DFT results

Ti2Rh2AsP (P-4m2, #115) / HSEsol / lowest ω_opt(Γ) (< 0 if imaginary) 154.5 cm^-1
TaPt2 (Cmcm) / optPBE-vdW / atomic volume 16.6 Å³/atom; vs measured: volume 15.90 Å³/atom (diffraction)
KRb2TlCl6 (R-3, #148) / HSE06 / atomic volume 33.6 Å³/atom
CaZn2O3 (Immm, #71) / PBEsol (remark: without LO-TO splitting) / highest phonon wavenumber at q = 0 (without LO–TO splitting) 631 cm^-1
CdZn3S3Se (R3m, #160) / PBEsol / formation energy -0.73 eV/atom
Mg3BeAs2O (P4/mmm, #123) / TPSS / formation energy -0.77 eV/atom
Li2RhSb (F-43m, #216) / HSEsol / K_0 100 GPa
Pb2Sb2O4BrCl (Amm2, #38), under uniaxial strain of +1.6% in the [001] direction / r2SCAN / lattice parameter a 5.468 Å / lattice parameter b 5.647 Å / lattice parameter c 12.82 Å / density 7.025 g/cm3 / nearest-neighbor distance averaged over all atoms 2.409 Å / shortest Cl–X distance (X in the first shell) 3.175 Å
Ge2SSe3 (Cm, #8) / PBEsol+D3(BJ) / calculated band gap 0.49 eV
Hf2NiGa (P4/mmm, #123) / MACE-MPA-0 (machine-learned potential) / isotropic shear modulus μ (Hill approximation) 40.03 GPa / Young's modulus (Voigt–Reuss–Hill average) 108.5 GPa / C11 168.5 GPa / C12 81.30 GPa / C13 114.9 GPa / C33 174.9 GPa
RbMg4Sb3 (P4/mmm, #123) / LC-ωPBE+SOC / K_0 25 GPa
Sr2Ca2Mg2Sb3As (Cm) / PBEsol / conduction-band effective mass 0.27 m0
PbCdSn2S4 (C2/m, #12) / LDA / atomic volume 22.7 Å³/atom
AlBN2 (R3m, #160), under 3 GPa / LDA / atomic volume 7.9 Å³/atom
palladium monogermanide (PdGe) (P2_13, #198), under 10 GPa / PET-OMAD-S (machine-learned potential) (remark: without LO-TO splitting) / highest phonon wavenumber at q = 0 (without LO–TO splitting) 225 cm^-1
NaAgF6 (R-3, #148), under uniaxial strain of +1% in the [1-100] direction / r2SCAN / lattice parameter a 5.158 Å / lattice parameter c 14.59 Å / density 3.652 g/cm3 / nearest-neighbor distance averaged over all atoms 1.943 Å / shortest F–X distance (X in the first shell) 1.891 Å / longest F bond length in the first coordination shell 1.891 Å
nitratine (NaNO3) (R-3c) / PBEsol / formation energy -1.06 eV/atom; vs measured: formation enthalpy -470 kJ/mol (at 298 K, from a table of selected values)
TaZn2Al (P4/mmm, #123) / PET-OMAD-S (machine-learned potential) / atomic volume 14.7 Å³/atom
Ca2RhAuN (P4/mmm) / SG4 / electronic density of states near the Fermi level (within about 0.2 eV) 0.383 states/eV per atom
TaPd2Zn (P4/mmm) / HSE06 / formation energy -0.55 eV/atom
Sc2InN (R-3m, #166) / WC / formation energy -1.43 eV/atom
Ti2VSi3 (Amm2, #38), (100) biaxial strain, ε = -1.6% / PET-OMat-S (machine-learned potential) / lowest ω_opt(Γ) (< 0 if imaginary) 163.0 cm^-1
Rb2MgZnF6 (Fm-3m, #225) / PBEsol / isotropic shear modulus μ (Hill approximation) 41.29 GPa / Young's modulus (Voigt–Reuss–Hill average) 104.9 GPa / C11 126.5 GPa / C12 51.25 GPa / C44 43.91 GPa
Ga2Al3P3As2 (Imm2, #44), constrained to the Ga2Al3P3Sb2 lattice / HSE06 / calculated band gap 2.08 eV
MgCd4Se5 (R3m) / HSE06 / lattice parameter a 4.320 Å / lattice parameter c 52.84 Å / density 5.069 g/cm3 / nearest-neighbor distance averaged over all atoms 2.634 Å / shortest Se–X distance (X in the first shell) 2.578 Å / longest Se bond length in the first coordination shell 2.662 Å
calcium orthostannate (Ca2SnO4) (Pbam, #55), (001) biaxial strain, ε = +1.5% / PBEsol / atomic volume 13.2 Å³/atom; vs measured: unstrained Ca2SnO4 (Pbam): volume 13.02 Å³/atom (diffraction)
RhNiAs (F-43m, #216) / PBEsol / λ_e-ph 0.310 / electron mean free path at room temperature 10.29 nm
TiInSeS (R3m, #160), constrained to the ZrInSeS lattice / r2SCAN-L / electronic density of states near the Fermi level (within about 0.2 eV) 0.858 states/eV per atom / average Fermi velocity 2.614 10⁵ m/s
TaMo2 (P4/mmm, #123) / r2SCAN / lattice parameter a 3.193 Å / lattice parameter c 9.595 Å / density 12.66 g/cm3 / nearest-neighbor distance averaged over all atoms 2.754 Å
Sc2Au2CuZnAl2 (P-4m2) / GAM / atomic volume 17.1 Å³/atom
L12 Pd3Sn (Pm-3m, #221), (001) biaxial strain, ε = +1.2% / PBEsol+DMFT / maximum dynamically screened moment of a d shell in the paramagnetic state 0.019 μB / largest instantaneous d-electron local moment 0.675 μB / ratio of the quasiparticle effective mass to the band mass 1.027
GaAl3Sb4 (Pmm2, #25) / r2SCAN / static ε_r 12.6